Computed values

Nb6GaSn (Pm-3, no. 200) by PBEsol => density of states within about 0.2 eV of the Fermi level 1.486 states/eV per atom
AuAg2Te2 (C2/m, no. 12), +2.4% biaxial strain in (010), no Poisson relaxation by r²SCAN => density of states within about 0.2 eV of the Fermi level 0.228 states/eV per atom
La4RuNi3 (Pmm2, no. 25) by HSEsol (remark: doubtful: it relaxed to a cell whose proportions differ from the given one's by over 8%) => density of states within about 0.2 eV of the Fermi level 0.565 states/eV per atom
Ca3CePd4 (P4/mmm, no. 123) by PBEsol+SOC => density of states within about 0.2 eV of the Fermi level 1.123 states/eV per atom, largest spin moment on one atom 0.461 μB, largest orbital moment on one atom, in size 0.363 μB
CaMn2Sb2 (P-3m1), +1% biaxial strain in the (0001) plane by LDA (VWN) (remark: not the ground state) => density of states within about 0.2 eV of the Fermi level 1.162 states/eV per atom, spin polarisation near the Fermi level -40.82 %, largest spin moment on one atom 2.801 μB [experiment: unstrained CaMn2Sb2 (trigonal CaAl2Si2-type, P-3m1): ordered moment = 2.8 μB (for Mn, neutron diffraction)]
Mo3Pt5 (Pmm2), +3.6% uniaxial strain along [100] by SG4 => density of states within about 0.2 eV of the Fermi level 0.868 states/eV per atom
ScSi2 (C2/m, no. 12) by PBEsol => density of states within about 0.2 eV of the Fermi level 0.417 states/eV per atom
VSi (Fm-3m, no. 225) by r²SCAN => density of states within about 0.2 eV of the Fermi level 0.913 states/eV per atom, mean Fermi velocity 3.975 10⁵ m/s, energy relative to the P213 structure 477.4 meV/atom
NbMo6 (Fmmm, no. 69) by r²SCAN+SOC => density of states within about 0.2 eV of the Fermi level 0.488 states/eV per atom
ScCoTiSi2 (C2/m) by PBEsol => density of states within about 0.2 eV of the Fermi level 0.602 states/eV per atom
SnGe3 (P-4m2, no. 115) by HSEsol => density of states within about 0.2 eV of the Fermi level 0.014 states/eV per atom
SiPd2 (I4/mmm, no. 139) by SCAN+rVV10 => density of states within about 0.2 eV of the Fermi level 0.326 states/eV per atom
Pd3Pt2Ni3 (R3m, no. 160) by PBEsol => density of states within about 0.2 eV of the Fermi level 1.561 states/eV per atom, spin polarisation near the Fermi level -55.94 %, largest spin moment on one atom 0.845 μB
BaIr2Ga5 (Immm) by vdW-DF-cx => density of states within about 0.2 eV of the Fermi level 0.445 states/eV per atom
NbAg2 (P6/mmm, no. 191) by WC => density of states within about 0.2 eV of the Fermi level 0.300 states/eV per atom, mean Fermi velocity 5.312 10⁵ m/s
Y2Ga2Se (R-3m), +3% biaxial strain in the (0001) plane by PBEsol => density of states within about 0.2 eV of the Fermi level 0.269 states/eV per atom, energy relative to the unstrained cell 19.44 meV/atom, mean in-plane stress, positive in tension 4.713 GPa
3R-Ta2CS2, +2% (0001) biaxial strain by HISS => density of states within about 0.2 eV of the Fermi level 0.226 states/eV per atom
Cu2Li2MoO4 (C2/m, no. 12) by r²SCAN (remark: doubtful) => density of states within about 0.2 eV of the Fermi level 0.248 states/eV per atom
MoNbGe2 (P-6m2, no. 187), under 5 GPa by PBEsol+SOC => density of states within about 0.2 eV of the Fermi level 1.283 states/eV per atom
Cr7Ge (Pm-3, no. 200), -2% (111) biaxial strain by mBEEF => density of states within about 0.2 eV of the Fermi level 0.776 states/eV per atom
AuCu2Sn4 (C2/m) by PBEsol => density of states within about 0.2 eV of the Fermi level 0.373 states/eV per atom, shear modulus (Hill average) 24.42 GPa, Young's modulus (Hill average) 66.74 GPa, Poisson's ratio (Hill average) 0.366, longitudinal speed of sound in a polycrystal 3.542 km/s, transverse speed of sound in a polycrystal 1.627 km/s
YHfIr2 (P4/mmm, no. 123) by revTPSS => density of states within about 0.2 eV of the Fermi level 0.674 states/eV per atom, mean Fermi velocity 4.022 10⁵ m/s
TiMnTe4 (P-3m1, no. 164), +3% (0001) biaxial strain by rev-vdW-DF2 => density of states within about 0.2 eV of the Fermi level 0.667 states/eV per atom, spin polarisation near the Fermi level -24.25 %, largest spin moment on one atom 2.949 μB, magnetocrystalline anisotropy (positive for an easy axis) 0.252 meV/atom, magnetocrystalline anisotropy per volume (positive for an easy axis) 1.524 MJ/m³, orbital moment of the most magnetic element 0.078 μB
Pd4Cu3Sn2 (C2/m, no. 12), +2% (100) biaxial strain by BLYP => density of states within about 0.2 eV of the Fermi level 0.293 states/eV per atom
MoSeTe (P3m1), on the lattice of MnSeTe by LDA (VWN) => density of states within about 0.2 eV of the Fermi level 0.587 states/eV per atom, mean Fermi velocity 1.698 10⁵ m/s
LaAuInGa2 (Imm2, no. 44) by r²SCAN => density of states within about 0.2 eV of the Fermi level 0.269 states/eV per atom
TiAgNiGa (F-43m) by PBEsol => density of states within about 0.2 eV of the Fermi level 0.515 states/eV per atom, mean Fermi velocity 3.330 10⁵ m/s, shear modulus (Hill average) 23.53 GPa, Young's modulus (Hill average) 67.18 GPa, elastic constant C11 157.3 GPa, elastic constant C12 152.9 GPa
Nb2Se (P4/nmm) by r²SCAN+D3(BJ) => density of states within about 0.2 eV of the Fermi level 0.594 states/eV per atom
InAl3N2As2 (Cm, no. 8), under 3 GPa by OFR2 => density of states within about 0.2 eV of the Fermi level 0.055 states/eV per atom
RuAg2CuO4 (P2/m) by r²SCAN => density of states within about 0.2 eV of the Fermi level 0.355 states/eV per atom, spin polarisation near the Fermi level -5.80 %, largest spin moment on one atom 1.380 μB
V3WCo2Ge3 (Amm2, no. 38) by r²SCAN => density of states within about 0.2 eV of the Fermi level 0.778 states/eV per atom
Hf2SnO (Cc, no. 9) by optB86b-vdW => density of states within about 0.2 eV of the Fermi level 0.283 states/eV per atom